Calculated properties

According to DFT-PBEsol, GaAl3N4 in Pm (+3.6% uniaxial strain along [100]) has a lattice constant a of 5.614 Å, a lattice constant b of 3.100 Å, a lattice constant c of 10.00 Å, a density of 3.943 g/cm³, a mean distance to the nearest neighbour of 1.908 Å and a shortest distance from N to its first shell of neighbours of 1.899 Å.
At the PW91 level, rock-salt zirconium mononitride (+2% uniaxial deformation along [110], cell otherwise fixed) shows a density of states within about 0.2 eV of the Fermi level of 0.343 states/eV per atom, a mean Fermi velocity of 9.917 10⁵ m/s, an energy relative to the unstrained cell of 6.134 meV/atom and a uniaxial stress, positive in tension of 8.146 GPa.
At the AM05 level, Cu3Au-type Pt3V shows a volume of 14.4 Å³ per atom. In experiments on it, the volume is 14.49 Å³/atom (diffraction).
According to DFT-PBE, hexagonal aluminum (Al) in P6/mmm, hexagonal has a volume of 17.2 Å³ per atom. Measurements on Al (Fm-3m) find a volume of 16.60 Å³/atom (diffraction).